First-principles data

Q: What does PET-MAD-S 1.6 (machine-learned potential) give for V3ZnC2 in P63/mmc?
A: The enthalpy of formation is -0.54 eV atom⁻¹.

Task: estimate the r2SCAN+rVV10 result for trigonal CaPbSO6 in No. 149.
Answer: enthalpy of formation -1.53 eV atom⁻¹

Q: What does optB88-vdW give for rhombohedral Cu3VSe3Te in No. 160?
A: The enthalpy of formation is -0.39 eV atom⁻¹.

Task: estimate the PBEsol result for scheelite CaWO4.
Answer: enthalpy of formation -2.70 eV atom⁻¹
As measured, it has a formation enthalpy of -1645 kJ/mol (298 K, Barin's thermochemical tables).

Q: What does r²SCAN give for Ba2TaS2Se2 in I4/mmm?
A: The enthalpy of formation is -1.88 eV atom⁻¹.

Task: estimate the PBEsol result for rhombohedral NaLi2O3 in No. 155.
Answer: enthalpy of formation -1.19 eV atom⁻¹

Task: estimate the r²SCAN result for tetragonal ordered Cs0.5Rb0.5KSe in No. 99.
Answer: enthalpy of formation -1.28 eV atom⁻¹

Task: estimate the N12 result for monoclinic CsTl2TaO4 in No. 8.
Answer: enthalpy of formation -1.80 eV atom⁻¹

Q: What does MS1 give for tetragonal Ca4BiTeSBr in No. 119?
A: The enthalpy of formation is -1.63 eV atom⁻¹.

Q: What does PBEsol give for cubic CmPt2 in No. 227?
A: The enthalpy of formation is -1.05 eV atom⁻¹.

Task: estimate the r²SCAN result for monoclinic LaHf2Cu3In6 in No. 12.
Answer: enthalpy of formation -0.16 eV atom⁻¹

Q: What does OFR2 give for Ag2CuVTe4 in P-42m?
A: The enthalpy of formation is -0.20 eV atom⁻¹.

Task: estimate the HSE06 result for TiNiCuIn in F-43m.
Answer: enthalpy of formation -0.29 eV atom⁻¹

Task: estimate the r²SCAN result for triclinic InGa5P4As2 in No. 1.
Answer: enthalpy of formation -0.47 eV atom⁻¹

Q: What does HSE06 give for tetragonal SrPt2ZnGa in No. 119 (remark: doubtful: it includes the strain energy of another functional's geometry)?
A: The enthalpy of formation is -0.83 eV atom⁻¹.

Q: What does vdW-DF2 give for Sn3Pb6Si in R3m?
A: The enthalpy of formation is 0.19 eV atom⁻¹.

Task: estimate the SOGGA result for tetragonal ScHfAg4 in No. 123.
Answer: enthalpy of formation -0.20 eV atom⁻¹

Task: estimate the LDA result for monoclinic NaAlSe2 in No. 15 (remark: doubtful: it relaxed to a cell whose proportions differ from the given one's by over 8%).
Answer: enthalpy of formation -1.02 eV atom⁻¹

Q: What does PET-OMat-S (machine-learned potential) give for trigonal VMn3Ga2C2 in No. 156?
A: The enthalpy of formation is -0.28 eV atom⁻¹.

Q: What does LDA give for tetragonal FrInO2 in No. 122 (remark: doubtful: it includes the strain energy of another functional's geometry)?
A: The enthalpy of formation is -1.71 eV atom⁻¹.

Task: estimate the LDA result for monoclinic ordered Al3.5Ga0.5CO4 in No. 8.
Answer: enthalpy of formation -2.36 eV atom⁻¹

Task: estimate the LDA result for NaSr2Nb3O10 in P4/mmm (remark: doubtful: it includes the strain energy of another functional's geometry).
Answer: enthalpy of formation -3.14 eV atom⁻¹

Q: What does HSE06 give for hexagonal CaAl2O4 in No. 182?
A: The enthalpy of formation is -3.03 eV atom⁻¹.
In the lab, CaAl2O4 (P21/c) shows a formation enthalpy of -2327 kJ/mol, or -3.445 eV/atom (298 K).

Q: What does MS0 give for Rb3K3OTe2 in Fmm2?
A: The enthalpy of formation is -1.10 eV atom⁻¹.

Task: estimate the MACE-MPA-0 (machine-learned potential) result for rhombohedral BaCu2Si in No. 166.
Answer: enthalpy of formation -0.27 eV atom⁻¹

Task: estimate the LDA result for orthorhombic CaIr2C2 in No. 70 (remark: doubtful: it includes the strain energy of another functional's geometry).
Answer: enthalpy of formation 0.13 eV atom⁻¹

Q: What does optB88-vdW give for tetragonal Y5In in No. 123?
A: The enthalpy of formation is -0.17 eV atom⁻¹.

Q: What does rVV10 give for cubic NbCu3 in No. 221?
A: The enthalpy of formation is 0.32 eV atom⁻¹.

Q: What does LDA give for Ba2CrNbSO5 in I4mm (remark: not the ground state; doubtful: it includes the strain energy of another functional's geometry)?
A: The enthalpy of formation is -2.77 eV atom⁻¹.

Q: What does vdW-DF2 give for tetragonal La2MnO4 in No. 139 (remark: not the ground state)?
A: The enthalpy of formation is -3.20 eV atom⁻¹.

Task: estimate the OFR2 result for orthorhombic SrSi in No. 62.
Answer: enthalpy of formation -0.53 eV atom⁻¹
As measured, SrSi (Cmcm) has a formation enthalpy of -103.4 kJ/mol (powder, 298 K, Knudsen effusion mass spectrometry and weight loss).

Task: estimate the r²SCAN result for rhombohedral Pb3GeSe4 in No. 166.
Answer: enthalpy of formation -0.53 eV atom⁻¹